Calculated properties

| compound | symmetry | system | functional | remark | result | measured |
|---|---|---|---|---|---|---|
| Pb3ZrTi2O9 | P4mm | +0.75% biaxial strain in the (001) plane | PBE | - | computed band gap 1.82 eV | - |
| SrSnO₃ (strontium tin oxide) | No. 74 | - | PBEsol | - | energy relative to the Pm3̄m phase -42.94 meV/atom | - |
| In3GaP4 | P-43m | -3% biaxial strain in the (001) plane, other dimensions held | PBEsol | - | mean nearest-neighbour (NN) spacing 2.393 Å; minimum first-shell distance around P 2.336 Å; maximum distance from P to its first-shell neighbors 2.488 Å | - |
| MgHfSi (magnesium hafnium silicide) | No. 194 | - | PBE | - | mean atomic volume 17.9 Å³ per atom | - |
| Rh₄SbAs | No. 166 | - | PBEsol | - | cell parameter a 4.117 Å; lattice parameter c 20.21 Å; crystal density 10.22 g/cm^3; mean nearest-neighbour (NN) spacing 2.468 Å | - |
| Fe₂MnNiB₂ (iron manganese nickel boride) | No. 42 | - | PET-OMat-S (machine-learned potential) | - | E_form -0.29 eV atom⁻¹ | - |
| phenacite-type Ge₃N₄ | - | - | PET-MAD-S 1.6 (machine-learned potential) | - | bulk elastic modulus 191 GPa | bulk modulus 218 GPa (β) |
| Mo₃Cr₃Ge₂ (molybdenum chromium germanide) | No. 155 | - | PET-OMat-S (machine-learned potential) | - | lowest q = 0 optical phonon frequency ν_opt (minus sign if imaginary) 139.1 cm-1 | - |
| SrPbTi2O6 | Pmm2 | +0.8% biaxial strain in the (100) plane | PBEsol | - | static k value 180.4 | unstrained SrPbTi2O6 (alloy, P4mm): static permittivity 813 (298 K, dielectric measurement at 100 Hz) |
| spinel CdCr₂O₄ | - | - | r2SCAN | - | largest on-site spin moment 2.459 μ_B | - |
| cubic Li₃Bi | - | - | PET-OMat-S (machine-learned potential) | without LO-TO splitting | highest phonon wavenumber at q = 0 (without LO–TO splitting) 309 cm-1 | - |
| Cs₆OI₄ | No. 167 | - | HSE06@PBE | - | computed band gap 3.23 eV | - |
| MoSeTe | P63mc | - | PW91 | - | electron band mass 0.50 m0 | - |
| WMoSeTe₃ | No. 156 | (0001) in-plane biaxial strain of -2% | revPBE | - | computed minimum direct energy gap 0.881 eV | - |
| TaNbMo2 | Pmmm | +3% shear strain between [010] and [001] | LAK | - | N(E) within ~0.2 eV of EF 0.734 states/eV per atom; ⟨vF⟩ 6.183 10⁵ m/s; strain energy per atom 4.896 meV/atom; τ 2.893 GPa | - |
| NiZnTi₂O₆ (nickel zinc titanium oxide) | No. 146 | - | PW91 | - | magnetic moment 0.20 μB per atom | - |
| HfTiO4 | Pc | - | SevenNet-0 (machine-learned potential) | - | mean atomic volume 11.0 Å³ per atom | - |
| NaLaHf2O6 | Fm-3m | - | LDA | doubtful | reciprocal of the direction-averaged inverse hole effective mass 1.435 m0 | - |
| Li₈HfO₆ (lithium hafnium oxide) | No. 148 | (0001) in-plane biaxial strain of +2.4% | r2SCAN | - | reciprocal of the direction-averaged inverse hole effective mass 1.303 m0 | - |
| HfPbSi2O8 | Pmmm | - | PBE0@PBE | - | computed minimum direct energy gap 2.737 eV | - |
| HfZr3N4 | P-6m2 | -1.5% biaxial strain in the (0001) plane | PBEsol | doubtful: the k-mesh, or the interpolation on it, may be too coarse | N(E) within ~0.2 eV of EF 0.291 states/eV per atom | - |
| CuSn₃O₄ (copper tin oxide) | No. 99 | (001) in-plane biaxial strain of +1% | rev-vdW-DF2 | - | strain component in the direction normal to (001) -1.192 % | - |
| Mg5ZnO6 | P31m | at 20 GPa | PBEsol | - | computed band gap 2.54 eV | - |
| BiSbTe₃ | No. 160 | - | CHGNet 0.3.0+D3(BJ) (machine-learned potential) | - | lowest q = 0 optical phonon frequency ν_opt (minus sign if imaginary) 22.50 cm-1 | - |